Computed values

BiNbO4 (Pnna), (010) surface / r2SCAN+rVV10 (remark: about 2.0 eV more on a face of like energy) / semilocal electron affinity 1.94 eV / semilocal ionisation energy 5.36 eV
Zn$_8$GeSi$_7$Sb$_{16}$ (I$\bar{4}$) / HSEsol / volume 26.9 Å³ per atom
Sc$_6$AsSe$_3$ (P2$_1$/m) / r2SCAN / bulk modulus 76 GPa
GaAlAsP (I2$_1$2$_1$2$_1$) / HSE06 / computed least direct gap 2.21 eV
ordered Mg$_{0.75}$Cd$_{0.25}$Se (P$\bar{4}$3m) / r2SCAN / density 3.87 g/cm³ / energy above competing phases 5 meV/atom / cohesive energy 3.33 eV/atom
ScHf4TaGe4 (P4/m) / r2SCAN / largest atomic moment 0.15 μB / magnetisation 0.05 T / size of the spin polarisation at Fermi level 12 %
KSbO2 (C2/c) / r2SCAN+rVV10 / formation energy -1.70 eV per atom
ZnC$_4$H$_2$O$_4$·2H$_2$O (P2$_1$/c), (110) surface / r2SCAN+rVV10 (remark: perhaps lowered by a distortion) / surface energy 0.31 J/m²
ZnTe (zinc telluride), (110) surface, atoms: as cut, against: water / HSE06, as a correction to r2SCAN+rVV10 / ionisation energy by HSE06 5.24 eV / electron affinity by HSE06 2.81 eV [experiment: ionisation energy = 5.75 eV ((110) face); ZnTe (zincblende, F-43m): electron affinity = 3.53 eV (300 K)]
Fe2P-type Pd$_2$Ge, interstitial aluminum ($\mathrm{Al_{i}}$) / r2SCAN / voltage for one added Al atom 0.12 V / volume that one added Al atom takes up 19.2 Å³ / change of the cell's net moment with one Al atom added 0.00 μB
Zn2SnSiAs4 (I-4) / HSE06 / computed least direct gap 1.37 eV / computed band gap with spin-orbit coupling 1.26 eV
Ni6GaSi (Fm-3m), elements: metals / r2SCAN / energy of the cheapest swap of two unlike atoms -0.16 eV
CdGa$_4$Sb$_4$S (R3m), interstitial aluminum ($\mathrm{Al_{i}}$) / a hydrogen-like model (on r2SCAN+rVV10's band mass) (remark: a hydrogen-like estimate) / defect's donor level by HSE06, below the conduction-band bottom 0.01 eV
half-Heusler LiMgBi (F$\bar{4}$3m) / HSE06 / computed least direct gap 1.12 eV [experiment: band gap = 0.4 eV (antifluorite type)]
CuSbF$_6$ (copper(I) hexafluoroantimonate) (Fm$\bar{3}$m) / r2SCAN, from the elastic constants / longitudinal sound speed of a polycrystal 4.69 km/s / shear sound speed of a polycrystal 2.08 km/s / Debye temperature from the elastic constants 268 K
Ba$_2$La$_2$Se$_5$ (Cmce) / HSE06 / computed band gap 2.16 eV
BeGeN2 (Pna21) / r2SCAN / volume 9.2 Å³ per atom
Zr$_4$Cu$_2$In$_5$ (C2/m), (510) surface / r2SCAN / surface energy 1.19 J/m²
Bi2O2Se (I4/mmm) / HSE06 / computed band gap 1.14 eV
YZr2Sn (Cmcm), (010) surface / r2SCAN+rVV10 / work function 2.98 eV
Sr$_7$Cu$_8$MgO$_{16}$ (I$\bar{4}$m2) / r2SCAN+U / net magnetic moment 0.00 μB per atom
LiRh2Sb (Fm-3m), (111) surface / r2SCAN / surface energy 1.26 J/m²
Ti3ZnO (Pm-3m) / r2SCAN+rVV10 / mean surface energy of the equilibrium shape 1.94 J/m² / flatness of the equilibrium shape 1 / elongation of the equilibrium shape 1 / formation energy of a 5 nm particle -1.054 eV per atom
bcc vanadium, (100) surface / r2SCAN / work function 3.73 eV [experiment: V (Im-3m): work function = 4.3 eV]
Nb3Al2C (P4132) / PBEsol / volume 14.6 Å³ per atom
SrFe$_2$(P$_2$O$_7$)$_2$ (P$\bar{1}$) / r2SCAN+U+rVV10 / net magnetic moment 0.00 μB per atom
Ca$_2$Pd$_2$Ga (C2/c), (11$\bar{1}$) surface / r2SCAN (remark: on (11−1), S next to Ca, H to Ca and Pd) / energy of H2S's fragments side by side in r2SCAN -2.38 eV
chalcopyrite AIS, (101) surface / r2SCAN / surface energy 0.43 J/m²
Y3Zn7Ga4 (C2/m) / r2SCAN / shear modulus 57 GPa / Young's modulus 141 GPa
L12 NbZn$_3$, (311) surface / PBEsol / work function 4.06 eV
PrRh2Si2 (I4/mmm), (103) surface / r2SCAN / work function 3.87 eV
CaIr$_6$Si$_4$ (P$\bar{6}$m2) / r2SCAN / formation energy -0.81 eV per atom